First-principles data

Within r2SCAN+rVV10, Bi3Ca2BaCs3 (No. 59) is found to have a net spin moment of 0.0 μB per atom.

Within r2SCAN, RuV3P4 (No. 64) is found to have a net spin moment of 0.0 μB per atom.

In4Cu3Sr8N5 (No. 71) was studied in r2SCAN, where its net spin moment equals 0.0 μB per atom.

Ba3Sn8 (P-3m1) was studied in LDA, where its net spin moment equals 0.0 μB per atom.

FeLi4SbO6 (No. 5) was studied in r2SCAN, where its net spin moment equals 0.0 μB per atom.

FePS (No. 43) was studied in r2SCAN, where its net spin moment equals 0.0 μB per atom.

Within r2SCAN, CuLuSi (No. 194) is found to have a net spin moment of 0.0 μB per atom.

Within PBE, KCN (No. 59) is found to have a net spin moment of 0.0 μB per atom.

MgV2O4 (I-4) was studied in r2SCAN+U, where its net spin moment equals 0.6 μB per atom.

Within PBE, B2 IrHf (No. 221) is found to have a net spin moment of 0.0 μB per atom.

Within PBE, Ni2Ca (No. 194) is found to have a net spin moment of 0.0 μB per atom.

HfAg2Cs2S4 (No. 21) was studied in r2SCAN+rVV10, where its net spin moment equals 0.0 μB per atom.

Within r2SCAN+U, MnO2 (No. 65) (remark: the magnetic order is undecided) is found to have a net spin moment of 0.0 μB per atom.

CoRa3O5 (No. 140) was studied in r2SCAN+U, where its net spin moment equals 0.0 μB per atom.

ScCuSrSe3 (No. 11) was studied in HSEsol, where its net spin moment equals 0.0 μB per atom.

Within r2SCAN, Zn3Zr5 (No. 193) is found to have a net spin moment of 0.0 μB per atom.

Ba(BF4)2 (C2/m) was studied in r2SCAN, where its net spin moment equals 0.0 μB per atom.

RhCo2YSi2 (No. 74) was studied in r2SCAN, where its net spin moment equals 0.0 μB per atom.

Within r2SCAN+D4, CSCl6 (No. 2) is found to have a net spin moment of 0.0 μB per atom.

Within r2SCAN, SnK2F6 (No. 225) is found to have a net spin moment of 0.0 μB per atom.

When Ba0.5La0.5CoO3 (P4/mmm) is measured, the saturation moment per atom is 0.4 μB (5 K, SQUID magnetometry). Co2LaBaO6 (No. 129) was studied in r2SCAN, where its net spin moment equals 0.5 μB per atom.

CoMgF6 (No. 14) was studied in r2SCAN+U (remark: the magnetic order is undecided), where its net spin moment equals 0.1 μB per atom.

H2SO4 (No. 15) was studied in r2SCAN, where its net spin moment equals 0.0 μB per atom.

Within r2SCAN+U, double perovskite MnNiTl2O6 is found to have a net spin moment of 0.5 μB per atom.

Mg8RbSe8Br (No. 44) was studied in r2SCANh, where its net spin moment equals 0.0 μB per atom.

Within r2SCAN, Co2LaB2C (No. 139) is found to have a net spin moment of 0.0 μB per atom.

Within PBE, CsSbTeO6 (Imma) is found to have a net spin moment of 0.0 μB per atom.

Within r2SCAN+rVV10, ordered ZnTe0.25S0.75 (No. 215) is found to have a net spin moment of 0.0 μB per atom.

Mn3Se4 (No. 227) was studied in r2SCAN+rVV10 (remark: the magnetic order is undecided), where its net spin moment equals 1.1 μB per atom.

Na2GeTeO6 (No. 146) was studied in r2SCAN+rVV10, where its net spin moment equals 0.0 μB per atom.

Within PBE, NaCl-type TlI is found to have a net spin moment of 0.0 μB per atom.

Within r2SCAN, wurtzite MgSe (P63mc) is found to have a net spin moment of 0.0 μB per atom.